Calculated properties

tetragonal Br2 Ca4 N1 Sb1 (space group I-4m2), at 3 GPa | revPBE+D3(BJ) | mean electron effective mass: 0.39 electron masses
monoclinic Hf2 O8 Ta1 Ti1 (space group P2) | GGA-PBEsol | volume: 13.1 Å³ per atom
PdTe2 (space group Pa-3) | r²SCAN (remark: doubtful: differences from other cells or methods may come from unequal k-meshes, smearings or other settings) | shear modulus (Hill average): 24.62 GPa | Young's modulus (Hill average): 66.63 GPa | elastic constant C11: 106.0 GPa | elastic constant C12: 60.45 GPa | elastic constant C44: 25.92 GPa
In2SbAsSeTe5 (space group Pm), -1% biaxial strain in the (001) plane | PBE+D3(BJ) | lattice constant a: 7.115 Å | lattice constant b: 4.124 Å | lattice constant c: 9.990 Å | density: 6.669 g/cm³ | mean distance to the nearest neighbour: 2.880 Å | shortest distance from Te to its first shell of neighbours: 2.772 Å
WGeSi (space group I4mm), +1.5% biaxial strain in the (001) plane | GGA-PBEsol | volume: 14.5 Å³ per atom
Sr2AsVO6 (space group P4/mmm) | GGA-PBEsol | density: 5.684 g/cm³ | mean distance to the nearest neighbour: 2.090 Å | lattice constant a: 3.851 Å | lattice constant c: 7.821 Å | mean distance from the As site to its 6 nearest neighbours: 1.937 Å
tetragonal Cl1 Mn2 P1 (space group P4mm), same cell size and shape as Mn2AsCl | vdW-DF-cx (remark: doubtful: it relaxed to a cell whose proportions differ from the given one's by over 8%) | net magnetic moment: 0.00 μB per atom
tetragonal Ge1 O4 Si1 (space group P-421m), biaxial ε∥ = +1.2%, (001) plane | GGA-PBEsol | strain normal to the (001) plane: -0.651 %
MoPt (space group P-6m2) | MEAM (force field) (remark: without LO-TO splitting) | highest zone-center phonon frequency: 352 cm⁻¹
tetragonal Ag2 Al1 Co1 (space group P4/mmm) | rev-vdW-DF2 (remark: without LO-TO splitting) | highest zone-center phonon frequency: 261 cm⁻¹
Ga1 Se1, ultrathin sheet | HSEsol | ionization potential: 6.41 eV
rhombohedral Ga1 P1 (space group R-3m) | GFN1-xTB (tight binding) | volume: 23.6 Å³ per atom [experiment: Ga1 P1 (F-43m): volume = 20.24 Å³/atom (diffraction)]
tetragonal C8 Nb1 Si4 Ta3 (space group I-4m2) | GGA-PBEsol | lattice constant a: 6.405 Å | lattice constant c: 9.549 Å | density: 7.157 g/cm³ | mean distance to the nearest neighbour: 1.961 Å
monoclinic Nb6C5 | SevenNet-0 (machine-learned potential) | formation energy: -0.57 eV per atom
SnGe2Te3 (space group Cm), -1% biaxial strain in the (100) plane | GGA-PBE | lattice constant a: 19.06 Å | lattice constant b: 4.275 Å | lattice constant c: 4.467 Å | density: 6.019 g/cm³ | mean distance to the nearest neighbour: 2.887 Å | shortest distance from Te to its first shell of neighbours: 2.840 Å
Cd2SeTe (space group R3m), -2.4% biaxial strain in the (0001) plane | bond-order (force field) | energy relative to the unstrained cell: 7.690 meV/atom | mean in-plane stress, positive in tension: -1.799 GPa